DFT results

orthorhombic Ge1 Pt1 Se1 (space group Pca21) was studied in r²SCAN's bands fitted to HSE06's (with spin-orbit coupling), where its band gap of the bands used, in HSE06 with spin-orbit coupling equals 0.91 eV.
tetragonal Al2 C1 S1 (space group I-42d) was studied in r²SCAN, where its lattice thermal conductivity in its best direction at 300 K by the Boltzmann equation in r2SCAN equals 69.40 W/(m K).
Within r²SCAN, tetragonal La10 O3 Sn4 (space group I4/mmm) is found to have a lowest optical vibration at Γ of 29 cm⁻¹ and a highest vibration at Γ, without the longitudinal shift of 351 cm⁻¹.
NiAs-type TiS was studied in r²SCAN+rVV10, from the Fermi surface, where its mean plasma frequency equals 3.29 eV.
In experiments on As2 O6 S1 (phase not stated), the formation enthalpy is -1194.3 kJ/mol (298.15 K). Within HSE06+D3, orthorhombic As2 O6 S1 (space group P21212) is found to have a formation energy of -1.3 eV/atom.
The (131) surface of Mn2CuAl3 (space group Cmmm) was studied in r²SCAN, where its surface energy equals 1.5 J/m2.
Within r²SCAN with independent particles and HSE06's gap, tetragonal F5 K1 Na1 Nb1 O1 (space group P4/nmm) is found to have a Abbe number of 56.5, an electronic permittivity by independent particles of 2.20, a limiting solar efficiency of a film 500 nm thick of 0.0 % and an absorption coefficient at 589 nm of 0.00 per μm.
The (041) surface of Hf2ZnC (space group Cmcm) was studied in r²SCAN, where its work function equals 4.0 eV.
Within HSE06+D3, Ho2GeBr2 (space group R-3m) is found to have a volume of 27 Å³/atom.
Within r²SCAN, cubic Al3 Li1 Y4 (space group Im-3m) is found to have a volume of 24 Å³/atom.
VSe (space group P63/mmc) was studied in r²SCAN with the gap of HSE06, with independent particles, where its film's extinction coefficient k at 365 nm equals 1.06 and its film's refractive index n at 365 nm equals 3.79.
Within Eliashberg theory (on r²SCAN's linear response, with PBEsol's spin-orbit correction), rock-salt SnSb (space group Fm-3m) is found to have a coherence length without defects in r2SCAN, with any correction for spin-orbit coupling of 441 nm, a product of λ and the phonons' mean square energy in r2SCAN, with any correction for spin-orbit coupling of 82 meV² and a logarithmic mean energy of the phonons that couple in r2SCAN, with any correction for spin-orbit coupling of 10.2 meV.
Experiment gives Ba2ScTaO6 (Fm-3m) a band gap of 4.66 eV (powder, diffuse reflectance). Within HSE, double perovskite Ba2ScTaO6 is found to have a calculated least direct gap of 4.67 eV.
Within r²SCAN, rhombohedral ordered Hf0.8Ti0.2C (space group R-3m) is found to have a logarithmic mean energy of the phonons that couple of 39.5 meV and a product of λ and the phonons' mean square energy in r2SCAN of 551 meV².
Within a calculation of effective masses (r²SCAN on HSE06's structure, without spin-orbit coupling), YAlCO (space group R-3m) is found to have a density-of-states mass of the electrons of 1.53 mₑ, a density-of-states mass of the holes of 1.81 mₑ, a mean hole mass of 0.62 mₑ, an electrons' least distance to the next band, among the states near their edge of 1.69 eV, an electron mass in the lightest direction of 0.29 mₑ and an electron mass in the heaviest direction of 3.48 mₑ.
orthorhombic As1 K1 (space group P212121) was studied in HSE, where its calculated least direct gap equals 1.33 eV.